We ran PET-OMAD-S (machine-learned potential) on orthorhombic Ti$_{2}$GeO$_{6}$ (C222, #21) and found that its volume is 18.7 Å3/atom.

When hexagonal delafossite copper scandium oxide is calculated with MACE-MPA-0 (machine-learned potential), the volume is 13.1 Å3/atom. Experimentally, it has a volume of 12.79 Å³/atom (300 K, diffraction).